## GaSb3Se4Te2 (Cm, no. 8), isolated sheet, 2-layer-thick film
DFT-LDA results
remark: doubtful: the gap is so narrow that the bands may be crossed or inverted
calculated band-gap energy: 0.1 eV

## TaNbC2 (P-6m2), (11-20) surface, 5.6 Å film
GGA-PBEsol results
calculated band-gap energy: 0.0 eV

## monoclinic silver carbonate, (001)-oriented surface, 14.8 Å thick film
r2SCAN+D3(BJ) results
calculated band-gap energy: 1.1 eV
measured: bulk Ag2CO3 (monoclinic, P21/m): band gap 2.5 eV

## δ-gallium selenide (P63mc, no. 186), isolated sheet, 3-layer-thick film
PBE+D3(BJ) results
calculated band-gap energy: 1.3 eV
measured: GaSe (P63mc): band gap 2.3 eV (film, 3 layers, 77 K, scanning tunnelling spectroscopy)